Simulation summary

Crystal; Space group; System; Functional; Remark; Result; observed
PbSe (lead selenide); I-43m, cubic; -; DFT (r2SCAN); -; "density 4.070 g/cm³; mean distance to the nearest neighbour 2.864 Å; lattice constant a 9.775 Å; mean distance from the Pb site to its 4 nearest neighbours 3.025 Å"; PbSe (clausthalite, Fm-3m): density 8.1 g/cm³ (288 K)
Pd3Co2AgIn2; R3m; -; DFT (PBEsol); -; "density of states within about 0.2 eV of the Fermi level 1.515 states/eV per atom; spin polarisation near the Fermi level -76.03 %; largest spin moment on one atom 1.722 μB"; -
Ti4CoNiAl5; Pm; -1% biaxial strain in the (010) plane; EAM (force field); doubtful: it relaxed to a cell whose proportions differ from the given one's by over 8%; volume 16.3 Å³ per atom; -
C6H3I3; P212121, orthorhombic; at 4.5 gigapascals; HSE06+D3; -; "lattice constant a 3.949 Å; lattice constant b 13.35 Å; lattice constant c 13.68 Å; density 4.197 g/cm³; mean distance to the nearest neighbour 1.402 Å; shortest distance from C to its first shell of neighbours 1.080 Å"; C6H3I3 (P212121): a = 4.329, b = 14.224, c = 14.515 Å (161 K, diffraction, on the paper's own axes)
CoAgAl2; Fm-3m, cubic; -; PET-OMat-S (machine-learned potential); -; "longitudinal speed of sound in a polycrystal 5.267 km/s; transverse speed of sound in a polycrystal 2.460 km/s; elastic Debye temperature 342.4 K"; -
NbVSe5; P4/nmm; -; PET-MAD-S 1.6 (machine-learned potential); -; "elastic constant C44 7.79 GPa; Poisson's ratio (Hill average) 0.320; longitudinal speed of sound in a polycrystal 3.293 km/s; transverse speed of sound in a polycrystal 1.695 km/s; elastic Debye temperature 184.2 K"; -
W2Si3C5; Imm2, orthorhombic; ε_[010] = +1.5%, uniaxial; DFT (r2SCAN); -; volume 11.6 Å³ per atom; -
FeGe2 (iron digermanide); I4/mcm, tetragonal; under uniaxial strain of +1.5% in the [001] direction, other dimensions fixed; DFT (PBEsol); -; "density of states within about 0.2 eV of the Fermi level 0.531 states/eV per atom; spin polarisation near the Fermi level -26.51 %; largest spin moment on one atom 1.185 μB; energy relative to the unstrained cell 2.773 meV/atom; uniaxial stress, positive in tension 4.252 GPa"; unstrained FeGe2 (tetragonal Al2Cu type, I4/mcm): ordered moment 1.2 μB (for Fe)
Hf3ZrSe8; R-3m, rhombohedral; -; DFT-LDA; doubtful: it includes the strain energy of another functional's geometry; energy of formation -1.35 eV per atom; -
Sc3In5; Cmmm; -; hybrid DFT (HSE06); -; energy of formation -0.44 eV per atom; -
Na2IrF6 (sodium hexafluoroiridate(IV)); P-31m, trigonal; +0.5% equibiaxial strain in (0001); DFT (PBEsol); -; volume 13.5 Å³ per atom; -
BaSrRh2O6; P3m1, trigonal; +1.2% equibiaxial strain in (0001); DFT (r2SCAN); -; "lattice constant a 5.739 Å; lattice constant c 5.021 Å; density 6.107 g/cm³; mean distance to the nearest neighbour 2.137 Å; shortest distance from Rh to its first shell of neighbours 1.997 Å; longest distance from Rh to its first shell of neighbours 2.024 Å"; -
Rh2NiCuAl4; Amm2, orthorhombic; at 10 gigapascals; DFT (PBEsol); doubtful: the average over energy may be far from the value at the Fermi level itself, and can even change the other way; density of states within about 0.2 eV of the Fermi level 0.363 states/eV per atom; -
C2N2O3; Pnma, orthorhombic; -; rVV10; -; volume 13.7 Å³ per atom; -
YAuCu4; F-43m, cubic; -; DFT (r2SCAN); -; volume 14.7 Å³ per atom; -
Hf2IrSi2; C2/m, monoclinic; -; r²SCAN+rVV10; -; density of states within about 0.2 eV of the Fermi level 0.422 states/eV per atom; -
Ti2NbCo8Al; Fmmm, orthorhombic; -; DFT (PBEsol); -; volume 11.5 Å³ per atom; -
VGa; Cmcm, orthorhombic; -; vdW-DF3-opt2; -; volume 13.9 Å³ per atom; -
CuAuInAlTe4; I-4, tetragonal; -0.8% equibiaxial strain in (110); PET-OMAD-S (machine-learned potential); -; "energy relative to the unstrained cell 0.819 meV/atom; mean in-plane stress, positive in tension -0.590 GPa"; -
RbPH; P1; on the lattice of CsPH; hybrid DFT (HSE06); -; elastic Debye temperature 145.6 K; -
CaInCl3; R3m, rhombohedral; -; DFT (PBEsol); -; mean electron mass 0.62 electron masses; -
Mn3CoPtNi; P4mm; -; DFT (PBEsol); -; net moment 2.21 μB per atom; -
AgScInAl; Pmmm, orthorhombic; ε_[010] = +1.5%, uniaxial; rSCAN; -; "density of states within about 0.2 eV of the Fermi level 0.505 states/eV per atom; mean Fermi velocity 6.387 10⁵ m/s"; -
Fe2Ni4SeS3; Cm, monoclinic; -; DFT (PBEsol); -; density of states within about 0.2 eV of the Fermi level 0.560 states/eV per atom; -
SnSiMn6Ge4; P6/mmm, hexagonal; -; DFT (r2SCAN); doubtful: it includes the strain energy of another functional's geometry; energy of formation -0.06 eV per atom; -
CdHg2ZnTe4; R3m, rhombohedral; -; PET-MAD-S 1.6 (machine-learned potential); -; "shear modulus (Hill average) 13.90 GPa; Young's modulus (Hill average) 37.42 GPa; elastic constant C11 62.50 GPa; elastic constant C12 30.41 GPa; elastic constant C13 26.54 GPa; elastic constant C33 73.29 GPa"; -
CsV2S2O; P4/mmm, tetragonal; -; DFT (r2SCAN); -; "lattice constant a 3.967 Å; lattice constant c 7.581 Å; density 4.383 g/cm³; mean distance to the nearest neighbour 2.433 Å"; a = 3.946, c = 7.479 Å (X-ray diffraction)
tetragonal barium titanate; P4mm, tetragonal; -; hybrid DFT (HSE06); -; calculated smallest direct gap 3.841 eV; smallest direct gap 3.05 eV (298 K, optical absorption)
Ag7Au2Sn3; P3m1; -; DFT (PBEsol); -; volume 18.8 Å³ per atom; -
Au2Pd3NiIn2; Amm2, orthorhombic; -; MACE-MPA-0 (machine-learned potential); -; lowest optical phonon at the zone centre (negative if imaginary) 45.07 cm⁻¹; -
spinel nickel germanate; -; at 7.5 gigapascals; PBEsol+SOC; -; net moment 0.57 μB per atom; -
Nb4Mn2Ir4NiPtAl4; I-42m, tetragonal; -; MACE-MPA-0 (machine-learned potential); -; "elastic constant C44 99.84 GPa; Poisson's ratio (Hill average) 0.350; longitudinal speed of sound in a polycrystal 5.294 km/s; transverse speed of sound in a polycrystal 2.540 km/s; elastic Debye temperature 347.0 K"; -